{"formula": "tetragonal Ag2HgSiTe4", "sg": "No. 82", "xc": "r2SCAN+rVV10", "V/N [Å³/atom]": 31.0}
{"formula": "inverse Heusler Co2FeAl", "xc": "r2SCAN", "V/N [Å³/atom]": 11.6}
{"formula": "orthorhombic Sr2PtZn3", "sg": "No. 69", "xc": "r2SCAN", "V/N [Å³/atom]": 24.1}
{"formula": "Ti3Ta2C4", "sg": "C2/m", "xc": "r2SCAN", "V/N [Å³/atom]": 11.6}
{"formula": "orthorhombic CaTi2O5", "sg": "No. 59", "xc": "HSE06", "V/N [Å³/atom]": 13.0}
{"formula": "cubic Nb6AlSn", "sg": "No. 200", "xc": "r2SCAN", "V/N [Å³/atom]": 18.0}
{"formula": "monoclinic Cu2HgGeSe3S", "sg": "No. 8", "xc": "r2SCAN", "V/N [Å³/atom]": 22.3}
{"formula": "PdGa", "sg": "P213", "xc": "r2SCAN", "V/N [Å³/atom]": 14.8, "experiment": "volume 14.68 Å³/atom (295 K, diffraction)"}
{"formula": "triclinic rhodium diantimonide", "sg": "No. 2", "xc": "r2SCAN+D4", "V/N [Å³/atom]": 23.0, "experiment": "RhSb2 (P21/c): volume 21.58 Å³/atom (diffraction)"}
{"formula": "orthorhombic YWB4", "sg": "No. 55", "xc": "r2SCAN+rVV10", "V/N [Å³/atom]": 10.6}
{"formula": "rhombohedral gallium(II) telluride", "sg": "No. 160", "xc": "vdW-DF3-opt2", "V/N [Å³/atom]": 30.5, "experiment": "GaTe (C2/m): volume 29.94 Å³/atom (diffraction)"}
{"formula": "monoclinic nitrogen tetroxide", "xc": "optB86b-vdW", "V/N [Å³/atom]": 13.1, "experiment": "volume 13.54 Å³/atom (228 K, diffraction)"}